Computed values

Compound  Symmetry  System  measured  Functional  Remark  Result
beta-yttrium pyrosilicate  C2/m  +1.5% biaxial strain parallel to (100)  -  r²SCAN+D3(BJ)  -  energy relative to the unstrained cell 3.597 meV/atom; mean in-plane stress, positive in tension 2.972 GPa
MgScGaS4  Imma  on the lattice of MgScInS4  -  r²SCAN+rVV10  -  computed band gap 0.76 eV
Ga3B2P5  Imm2  -  -  PBEsol  doubtful: the gap is so narrow that the bands may be inverted  mean electron effective mass 0.32 m_e
tantalum monosulfide  P$\bar{6}$m2  -  -  HSE06  doubtful: it includes the strain energy of another functional's geometry  formation energy -0.78 eV/atom
AgAlSc$_2$  P4/mmm  -  -  PBEsol  -  elastic constant C13 80.33 GPa; elastic constant C33 107.0 GPa; elastic constant C44 69.26 GPa; Drude plasma energy (mean over directions) 3.717 eV; Drude plasma energy (in the basal plane) 3.599 eV; Drude plasma energy (along c) 3.944 eV
copper germanide  I4/mmm  -  -  vdW-DF-cx  -  density of states within about 0.2 eV of the Fermi level 0.267 states/eV per atom; mean Fermi velocity 8.387 10⁵ m/s
Ag$_4$Cl$_5$Na  I4/mmm  -  -  GFN1-xTB (tight binding)  -  volume 21.2 Å³/atom
Cu2PbSeTe2  Cmc21  -  -  r2SCAN  -  volume 28.1 Å³/atom
F$_6$MoSr  I4/m  uniaxially strained by +2% along [110]  -  r2SCAN  doubtful: the cells may differ in a second way, such as a distortion that only some of them made, so their differences needn't come from the stated change  shortest distance from Sr to its first shell of neighbours 2.367 Å; longest distance from Sr to its first shell of neighbours 2.508 Å
Zr2TiSiO8  Imm2  -  -  MACE-MPA-0 (machine-learned potential)  without LO-TO splitting  highest zone-center phonon frequency 795 cm-1
delafossite silver indium oxide  -  +1.6% biaxial strain parallel to (11$\bar{2}$0)  unstrained AgInO2 (3-layer polytype, R-3m): smallest direct gap 3.0 eV (powder, diffuse reflectance)  M08-SO  -  computed smallest direct gap 5.195 eV
Bi$_2$O$_4$Sr  C2/m  +1.5% biaxial strain parallel to (100)  -  rVV10  -  energy relative to the unstrained cell 2.073 meV/atom; mean in-plane stress, positive in tension 1.189 GPa
Sr2MnSeO6  I4/m  -  -  r2SCAN  not the ground state  density 5.702 g/cm³; mean distance to the nearest neighbour 2.075 Å; lattice constant a 5.498 Å; lattice constant c 7.808 Å; mean distance from the Se site to its 6 nearest neighbours 1.978 Å
AsCdPSn  I2$_1$2$_1$2$_1$  +1% biaxial strain parallel to (100)  -  HISS  -  computed band gap 1.09 eV
Al$_5$CuO$_8$  F$\bar{4}$3m  -  -  HSE06  -  bulk modulus 212 GPa
Hf$_3$Se$_6$TaTe$_2$  P2/m  -  -  r²SCAN+D3(BJ)  -  formation energy -1.24 eV/atom